DFT results

With HSE06, we obtain for monoclinic KC$_3$O$_4$N$_3$ in C2/m a theoretical band gap of 1.49 eV.
Calculations on an isolated W impurity in orthorhombic Ru$_5$Si$_3$ in Pbam with r²SCAN yield a heat of solution of W of -0.83 eV, a heat of solution of W at saturation of -0.52 eV and a change of volume by one atom of W of 4.8 Å³.
With r2SCAN+rVV10, we obtain for PrIrCl in R-3m an exfoliation energy of 15.75 meV/Å².
With r²SCAN, we obtain for monoclinic Sr$_2$Zn$_2$As$_3$ in C2/m (remark: another defect is cheaper) an energy of the cheapest swap of two unlike atoms of 2.49 eV.
With r2SCANh, we obtain for triclinic Mg$_{16}$Sn$_8$Ge$_8$SbP$_{31}$ in P1 an energy of formation of -0.40 eV/atom.
Calculations on triclinic Fe$_{11}$Ga$_{13}$O$_{32}$ in P$\bar{1}$ with r2SCAN+U yield a theoretical least direct gap of 0.66 eV.
With HSE06, we obtain for Zn3N2 in Ia-3 a theoretical least direct gap of 0.96 eV. Experimentally, Zn3N2 (Ia-3) has an optical gap of 1.28 eV (film, optical transmission).
Calculations on orthorhombic CaSn$_2$O$_3$ in Pnma with r²SCAN yield a density of 5.12 g/cm³, an energy above competing phases of 133 meV/atom and a cohesive energy of 4.78 eV/atom.
With B3LYP, we obtain for rhombohedral Zn$_8$In$_7$BP$_8$S$_8$ in R3m a density of 4.18 g/cm³ and an energy above competing phases of 113 meV/atom.
Calculations on monoclinic Ba$_3$Si$_2$As$_4$ in C2/c with r²SCAN yield a shear modulus of 25 GPa and a Young's modulus of 62 GPa.
Calculations on orthorhombic NbRhP in Pnma with r²SCAN yield a volume of 14.2 Å³/atom.
With r²SCAN, we obtain for a (3 1 0)-oriented tetragonal PrPt$_2$Zn$_4$ surface in P4$_2$/mnm a surface energy of 1.26 J/m2.
With r²SCAN, we obtain for cubic HfRh in Pm$\bar{3}$m a bulk modulus of 190 GPa.
With r²SCAN, we obtain for orthorhombic Fe$_5$Co in Cmmm a net moment of 2.50 μB/atom.
With r²SCAN, we obtain for Y2NiGa in P21/m a net moment of 0.00 μB/atom.
With derived from HSE06, and from the study of doping limits (r2SCAN, against HSE06's band edges), we obtain for monoclinic CuBSeS in Cc a span between the two doping limits of 1.55 eV.